tetragonal CaMgF4 in P4/mmm by HSE06@PBE => calculated energy band gap 8.3 eV
ScAlN2 in P3m1 by DFT (PBEsol) => mass density 3.391 g/cm^3, mean nearest-neighbor separation 1.951 angstrom, a 3.305 angstrom, c-axis length 10.35 angstrom, average Sc-site bond length (4 nearest neighbors) 2.048 angstrom
rutile TaO2 in P42/mnm, +0.5% biaxial strain in the (001) plane by DFT (r2SCAN) => calculated energy band gap 0.0 eV; vs observed: TaO2 (P42/mnm): band gap = 0.3 eV (film, spectroscopic ellipsometry)
tetragonal GaSb in I-4m2, -1.5% uniaxial strain along [110] by DFT-LDA (remark: doubtful) => strain energy 2.241 meV/atom